cubic gold (Au) (Im-3m); PET-MAD-S 1.6 (machine-learned potential); cell volume per atom: 17.8 Å³ per atom [measured: Au (Fm-3m): volume = 16.96 Å³/atom (diffraction)]
monoclinic Sn<sub>5</sub>S<sub>3</sub>Se<sub>7</sub> (Cm); PBE+D3(BJ); cell volume per atom: 24.7 Å³ per atom
TiPtS4 (P2/m); PBE+D3(BJ); cell volume per atom: 18.2 Å³ per atom
orthorhombic HfTiW<sub>2</sub>Mo<sub>2</sub> (Imm2); LDA; cell volume per atom: 16.9 Å³ per atom
tetragonal LiAgClBr (P4/mmm); PBE+D3; cell volume per atom: 21.3 Å³ per atom
rhombohedral Ti<sub>2</sub>Ni<sub>2</sub>AlP (R3m); PBE; cell volume per atom: 14.7 Å³ per atom
NiAs-type molybdenum mononitride, (0001) biaxial strain, ε = +1.5%; SevenNet-0 (machine-learned potential); cell volume per atom: 10.4 Å³ per atom [measured: unstrained MoN (P63mc): volume = 10.01 Å³/atom (diffraction)]
Sc2CuGa8 (P4/mmm); r²SCAN; cell volume per atom: 16.7 Å³ per atom